First-principles data

BaVOF4(010) surface (space group Fdd2), top layer F, then OF by r²SCAN+U → magnetization integrated within the sphere around each topmost V atom 0.73 μ_B
NiBr2 (space group R-3m) by r²SCAN+U+rVV10 → calculated electronic band gap of a single layer 2.51 eV, calculated minimum spin-conserving direct band gap of the monolayer 3.15 eV
zinc-blende GaAs, B substituting for Ga paired with Cu substituting for Ga (B_Ga–Cu_Ga) by HSE (remark: shallow levels aren't counted) → highest thermodynamically stable charge state 0 e, lowest charge at which the defect is stable -2 e
C14H12Br2N2Pb (space group C2/c), (20-1) surface, ending in Br (out of HBr) over H, H, H (out of HBr), PbC14N2H6, HBr, H, H, H, H, HBr and PbC14N2H6, from the bulk band edges by r²SCAN+rVV10 → ionisation energy 6.3 eV
Ca2N (space group P-3m1) by r²SCAN+rVV10 → mean atomic volume 24 Å³ per atom; vs measured: Ca2N (R-3m): volume = 24.02 Å³/atom (298 K, diffraction)
ThAs (space group Fm-3m), (111) surface, ending in half a plane of Th over As by r²SCAN+rVV10 → vacuum work function 2.9 eV
Co2Mn0.75Nb0.25Ga (space group Fm-3m), random substitutional alloy by r²SCAN → mean first-shell distance R for Co–Mn pairs 2.48 Å, mean first-shell distance R for Co–Nb pairs 2.50 Å
antifluorite Mg2Sn (space group Fm-3m), interstitial Sn, in the growth that favours it most by r²SCAN with HSE06 band edges (remark: further charges may be stable) → formation energy (charge +2, Fermi level at VBM) 1.57 eV, formation energy (charge +1, Fermi level at VBM) 1.74 eV, formation energy (charge 0, Fermi level at VBM) 1.93 eV